Simulation summary

Crystal & Space group & Case & Method & Result & expt. \\
\hline
La$_{2}$Pt$_{4}$AuSn$_{3}$ & P$\bar{4}$m2, #115 & neutral Pt-on-La antisite defect, 30 atoms/cell & DFT-PBEsol & near-Fermi-level density of states (DOS, window half-width ≈ 0.4 eV) 0.566 states/eV per atom & - \\
Cr2Se3 & P-31c & - & DFT-PBEsol & near-Fermi-level density of states (DOS, window half-width ≈ 0.4 eV) 0.366 states/eV per atom; largest atomic spin magnetic moment 2.963 μB & Cr2Se3 (R-3): ordered moment 2.6 μB (for Cr, 6.5 K, quoted from the magnetic structure study of Adachi et al.) \\
LaIr3Zn2 & P6/mmm & neutral Zn interstitial, 36-atom cell & DFT-HSE06 & near-Fermi-level density of states (DOS, window half-width ≈ 0.4 eV) 0.448 states/eV per atom & - \\
Ca$_{2}$AgCu$_{4}$As$_{3}$ & P$\bar{4}$m2, #115 & neutral Ca vacancy, 30 atoms/cell & DFT-r2SCAN & near-Fermi-level density of states (DOS, window half-width ≈ 0.4 eV) 0.278 states/eV per atom & - \\
Hf$_{3}$Te$_{2}$ & I4/mmm, #139 & - & r2SCAN+rVV10 & near-Fermi-level density of states (DOS, window half-width ≈ 0.4 eV) 0.519 states/eV per atom & - \\
LaOs2Cu2C & P4/mmm & - & MS1 & near-Fermi-level density of states (DOS, window half-width ≈ 0.4 eV) 0.691 states/eV per atom & - \\
SrMg$_{5}$Y$_{4}$ & P4/mmm, #123 & substitutional Hf impurity at the Y site (next to 8 Mg and 6 Y), 1 of 16 replaced & HSE12s & near-Fermi-level density of states (DOS, window half-width ≈ 0.4 eV) 0.821 states/eV per atom & - \\
NbWS$_{2}$Se$_{2}$ & Cm, #8 & substitutional P impurity at the S site (site 3 of 4), 1 of 8 replaced & OFR2 & near-Fermi-level density of states (DOS, window half-width ≈ 0.4 eV) 0.457 states/eV per atom & - \\